First-principles data

Crystal & Space group & System & measured & Functional & Remark & Volume [Å³ per atom] \\
\hline
Na$_{2}$KSbBr$_{6}$ & P4/m & - & - & PET-MAD-S 1.6 (machine-learned potential) & - & 36.0 \\
β′-MoO$_{3}$ & - & - & volume = 13.18 Å³/atom (diffraction) & MACE-MPA-0 (machine-learned potential) & doubtful & 14.7 \\
Sn2SSe3 & P-3m1 & -0.5% biaxial strain in the (0001) plane & - & r2SCAN+D3(BJ) & - & 25.3 \\
MoZrLi$_{2}$O$_{4}$ & P$\bar{6}$m2 & - & - & DFT (PBE) & - & 10.3 \\
Al$_{15}$Co$_{7}$Ti$_{8}$ & Imm2 & - & - & DFT (PBE) & - & 14.1 \\
CuLiS & F$\bar{4}$3m & under an applied pressure of 8 GPa & - & PBEsol+D3(BJ) & - & 12.2 \\
SnSiO4 & Cmmm & - & - & PET-OMAD-S (machine-learned potential) & - & 9.9 \\
MgSn$_{5}$O$_{6}$ & P4mm & under an applied pressure of 2 GPa & - & PBE+D3(BJ) & - & 16.4 \\